| Compound | Symmetry | System | Method | Remark | Result | lab value |
|---|---|---|---|---|---|---|
| orthorhombic PdBa2Ge3 | Fmmm, No. 69 | (111)-oriented surface | DFT (PBEsol) | - | work function 3.18 eV | - |
| V2FeB2 | P4/mbm | - | r2SCAN meta-GGA | - | volume 9.4 Å³/atom | - |
| monoclinic BaZnSe2O6 | P2_1/c, No. 14 | (001)-oriented surface | r²SCAN+rVV10 | - | surface energy 0.53 J/m2 | - |
| NaGeBO4 | I-4 | - | HSE06 hybrid DFT | - | formation energy -2.10 eV/atom | - |
| monoclinic Al2CaO4 | P2_1/m, No. 11 | (101)-oriented surface | the study of adsorption in HSE06 (starting from r²SCAN's structures) | - | adsorption energy of F by HSE06 1.351 eV | - |
| Sc6ReO12 | R-3 | - | r2SCAN meta-GGA | - | density 5.01 g/cm³; energy above competing phases 14 meV/atom; cohesive energy 6.87 eV/atom | - |
| hexagonal Ni12Y2As7 | P-6, No. 174 | - | r2SCAN meta-GGA | - | shear modulus 54 GPa; Young's modulus 144 GPa | - |
| orthorhombic La2Ba2O5 | Pbam, No. 55 | - | r2SCAN meta-GGA | - | volume 20.2 Å³/atom | - |
| monoclinic Ir4La8Sr | C2/m, No. 12 | - | r2SCAN meta-GGA | - | magnetic moment 0.00 μB/atom | - |
| CdI2-type ZrSe2 | - | - | r2SCAN meta-GGA | - | electronic permittivity by r2SCAN 10.65 | - |
| rhombohedral MnNi7S16 | R-3, No. 148 | - | r2SCAN meta-GGA | the magnetic order is undecided | magnetic moment 0.04 μB/atom | - |
| rhombohedral BiLiS2 | R-3m, No. 166 | (21-34)-oriented surface | r2SCAN meta-GGA | - | surface energy 0.36 J/m2 | - |
| orthorhombic Nb2MnO6 | Pbcn, No. 60 | O self-interstitial (O_i) | r²SCAN+U | - | binding energy of one added O atom -1.47 eV; volume that one added O atom takes up 7.2 Å³; change of the cell's net moment with one O atom added 0.00 μB; size of the change of volume on adding one O atom 7.24 Å³ | - |
| CaAl2Si2-type Mg2BaAs2 | - | - | r²SCAN+rVV10 | - | computed band gap 1.40 eV | - |
| UHf2N4 | Cmcm | neutral N vacancy, N-rich | r2SCAN meta-GGA | - | formation energy 3.60 eV | - |
| double perovskite WZnCa2O6 | - | - | r²SCAN+U | - | formation energy -2.70 eV/atom | - |
| orthorhombic BeCd3S4 | Pmn2_1, No. 31 | (100)-oriented surface | DD-RSH-CAM, as a correction to r²SCAN+rVV10 | - | ionisation energy by DD-RSH-CAM 7.01 eV; electron affinity by DD-RSH-CAM 3.67 eV | - |
| Bi4V2O11 | P21/c | Cr on Bi's site | r²SCAN, against HSE06's band edges | - | defect's donor level, below the conduction-band bottom 1.49 eV; defect's acceptor level, above the valence-band top 2.78 eV; defect's deepest level, from the nearer band edge 1.61 eV | - |
| KPO3 | Pnma | - | r2SCAN meta-GGA | - | magnetic moment 0.00 μB/atom | - |
| ScNiC2 | P4/nmm | - | r2SCAN meta-GGA | - | magnetic moment 0.00 μB/atom | - |
| tetragonal NbZrN | P4/nmm, No. 129 | - | r²SCAN, Reuss's bound at 300 K | - | Reuss bulk modulus at 300 K by r2SCAN 203.0 GPa | - |
| Ho3ONSe2 | C2/m | (30-1) surface | r2SCAN meta-GGA | - | surface energy 0.74 J/m2 | - |
| NaBa16Ag7Sc8O32 | I4/mmm | - | r2SCAN meta-GGA | - | density 5.56 g/cm³; energy above competing phases 17 meV/atom; cohesive energy 5.48 eV/atom | - |
| cubic RhCa | Pm-3m, No. 221 | elements: metals | r2SCAN meta-GGA | - | energy of the cheapest swap of two unlike atoms 1.19 eV | - |
| CoNiSi4 | R-3m | (01-15) surface, no spin | r2SCAN meta-GGA | - | surface energy 1.74 J/m2 | - |
| MgCu4Sn-type Ni4MgY | - | - | r2SCAN meta-GGA | - | density 6.90 g/cm³; energy above competing phases -41 meV/atom; cohesive energy 4.41 eV/atom; states at Fermi level 0.60 per eV per atom | - |
| orthorhombic perovskite YLaO3 | - | face: (1 0 1) | r²SCAN+rVV10 | - | surface energy of the lowest termination of (101) 1.41 J/m² | - |
| orthorhombic BiAg2O3 | Pnn2, No. 34 | - | HSE06 hybrid DFT | - | computed band gap 1.58 eV | band gap 1.25 eV (orthorhombic Pnn2, ceramic, spectroscopic ellipsometry) |
| Hf6C5O | C2/m | (111) surface | r2SCAN meta-GGA | - | adsorption energy of F by r2SCAN -2.898 eV | - |
| Zr3Ga | Pm-3m | - | r2SCAN meta-GGA | - | magnetic moment 0.00 μB/atom | - |
| cubic ordered Hg0.25Cd0.75Se | P-43m, No. 215 | neutral Cd vacancy defect (v_Cd) | r²SCAN+rVV10 | - | change of the net moment by a vacancy 0.00 μB | - |
| delta-GaSe | P6_3mc, No. 186 | - | DD-r²SCANH with spin-orbit coupling | - | excess of the least direct gap over the band gap by DD-r2SCANH 0.00 eV | - |